Calculations on CaLaAlS$_{4}$ (P2$_{1}$/m) with hybrid DFT (HSE06) yield a calculated band gap of 2.54 eV.

With mBEEF, we obtain for MoReS$_{4}$ (P-6m2) a calculated band gap of 0.00 eV.

With DFT (PBEsol), we obtain for MgHgZn$_{2}$Te$_{4}$ (Fmm2) a calculated band gap of 0.92 eV.

Calculations on Na3Sc3Ga2N6 (P-6) (-0.8% biaxial strain in the (0001) plane) with hybrid DFT (HSE06) yield a calculated band gap of 0.75 eV.

With DFT (r2SCAN), we obtain for HfTiAg (I4mm) a calculated band gap of 0.00 eV.

Calculations on Pd$_{6}$AuAl$_{2}$ (Fmmm) with DFT-LDA yield a calculated band gap of 0.00 eV.

With BEEF-vdW, we obtain for Ag$_{4}$NpO$_{5}$ (I4/m) a calculated band gap of 0.00 eV.

With hybrid DFT (HSE06), we obtain for MnP-type MoAs (Pnma) (-1% (001) biaxial strain) a calculated band gap of 0.00 eV.

Calculations on TaNb$_{2}$Mo$_{2}$W$_{6}$ (Cm) (-3% biaxial strain in (100), no Poisson relaxation) with HSE03 yield a calculated band gap of 0.00 eV.

With rev-vdW-DF2, we obtain for PbSnTe2 (P-1) a calculated band gap of 0.35 eV.

Calculations on PdCu$_{2}$Al$_{3}$ (P4/mmm) (+0.8% (001) biaxial strain) with hybrid DFT (HSE06) yield a calculated band gap of 0.00 eV.

Calculations on C14H24Pb2 (C2/m) with M05-2X yield a calculated band gap of 8.10 eV.

With vdW-DF-C09, we obtain for V6C3B (R3) a calculated band gap of 0.00 eV.

Calculations on LaY$_{3}$Zn$_{3}$Ga (R-3m) (R-3m atomic arrangement with 50% mixed pairs) with BEEF-vdW yield a calculated band gap of 0.00 eV.

With DFT (r2SCAN), we obtain for Ca$_{3}$SiO (Imma) (uniaxial [100] strain of -2%) a calculated band gap of 0.27 eV. When unstrained Ca3SiO (Imma) is measured, the band gap is 0.87 eV (powder, diffuse reflectance).

Calculations on HfSb (Cmcm) with DFT (PBEsol) yield a calculated band gap of 0.00 eV.

Calculations on Ga$_{2}$BiSbO$_{8}$ (Immm) with SCAN0 yield a calculated band gap of 2.54 eV.

With hybrid DFT (HSE06), we obtain for SnC6Si (Amm2) (-2% uniaxial strain along [010]) a calculated band gap of 0.00 eV.

Calculations on Mo3Te4 (R-3) (-1% uniaxial strain along [0001]) with hybrid DFT (HSE06) yield a calculated band gap of 0.00 eV. Experiment gives unstrained Mo3Te4 (hR15, R-3) a band gap of 0 eV (a metal, no gap).

With hybrid DFT (HSE06), we obtain for Be$_{2}$Cd$_{3}$SSe$_{4}$ (I-4m2) (-3% (001) biaxial strain) a calculated band gap of 1.87 eV.

With r²SCAN50, we obtain for ZrSn$_{2}$S$_{6}$ (P-31c) a calculated band gap of 4.14 eV.

Calculations on CaMg$_{5}$As$_{4}$ (P-3m1) (-1% (0001) biaxial strain) with hybrid DFT (HSE06) yield a calculated band gap of 1.76 eV.

With B3PW91, we obtain for BeCu2GeS4 (Aem2) a calculated band gap of 2.29 eV.

With MS-B86bl, we obtain for Zr$_{3}$SSe$_{3}$Te$_{2}$ (P3m1) (+1.2% (0001) biaxial strain) a calculated band gap of 0.00 eV.

With hybrid DFT (HSE06), we obtain for Ge$_{2}$SnSeTe$_{2}$ (Immm) a calculated band gap of 0.29 eV.

Calculations on CaC2 (I4/mmm) with GW (G0W0 from LDA) yield a calculated band gap of 3.09 eV.

With r²SCAN+SOC, we obtain for Zr$_{2}$TiCo$_{2}$Si$_{3}$ (Cmc2$_{1}$) (-1% (001) biaxial strain) a calculated band gap of 0.00 eV.

Calculations on MgAgZn2Te4 (Ama2) (on the lattice of MgAgZn2Se4) with rev-vdW-DF2 yield a calculated band gap of 0.00 eV.

With rev-vdW-DF2, we obtain for CdPbF$_{6}$ (R-3) a calculated band gap of 1.70 eV.

With hybrid DFT (HSE06), we obtain for Ca4PSe2Cl (I4/mmm) a calculated band gap of 2.47 eV.

Calculations on LaLuAsBi (R3m) (+1.5% (0001) biaxial strain) with DFT (r2SCAN) yield a calculated band gap of 0.00 eV.

Calculations on AuSb$_{2}$ (Fm-3m) with r²SCAN+D4 yield a calculated band gap of 0.00 eV. As measured, AuSb2 (Pa-3) has a band gap of 0 eV (a metal, no gap).